First-principles data

Within HSE06+D3(BJ), rhombohedral BaSeSO6 [#146] is found to have a cell volume per atom of 21.5 Å³ per atom.

Within MACE-MPA-0 (machine-learned potential), Ti3MnAu8 [Immm] is found to have an E_form of -0.36 eV per atom.

Within PET-OMAD-S (machine-learned potential), PdSb2 [Pnnm] (+2.4% uniaxial strain along [010]) is found to have a strain energy Es of 4.286 meV/atom and an applied uniaxial stress (σ > 0 for tension) of 2.471 GPa.

Within DFT (PBEsol), rhombohedral Ga4B3P7 [#160] is found to have an electron effective mass of 0.32 m₀.

tetragonal Sc3InN4 [#123] (+0.5% uniaxial strain along [001]) was studied in MACE-MPA-0 (machine-learned potential), where its strain energy Es equals 0.246 meV/atom and its applied uniaxial stress (σ > 0 for tension) equals 1.308 GPa.

Within WC, hexagonal YZrIn [#194] (remark: doubtful: it includes the strain energy of another functional's geometry) is found to have an E_form of -0.28 eV per atom.

NiAl2S4 [C2/m] was studied in DFT (LDA) (remark: doubtful: it includes the strain energy of another functional's geometry), where its E_form equals -0.90 eV per atom.

Within DFT (LDA), orthorhombic YTaN2O [#42] is found to have an E_form of -2.26 eV per atom.

Within DFT (PBEsol), rhombohedral Nb2TaV3 [#166] is found to have a cell volume per atom of 15.7 Å³ per atom.

Within DFT (LDA), trigonal Al2BPAs2 [#156] (-1% biaxial strain in the (0001) plane) is found to have a strain energy Es of 2.095 meV/atom and a direction-averaged in-plane stress σip (positive for tension) of -1.806 GPa.

monoclinic MgH4O2Cl2 [#12] was studied in r²SCAN+D3(BJ), where its E_form equals -1.50 eV per atom. In the lab, it shows a formation enthalpy of -1280 kJ/mol (298.15 K, solution calorimetry).

trigonal Mg2SiO4 [#164] (+3.6% uniaxial strain along [11-20], other dimensions held) was studied in optB88-vdW, where its calculated Eg^dir equals 4.635 eV. Experiment gives unstrained Mg2SiO4 (forsterite, Pnma) an optical gap of 7.5 eV (single crystal, onset of absorption, possibly excitonic, band gap may be higher, optical transmission).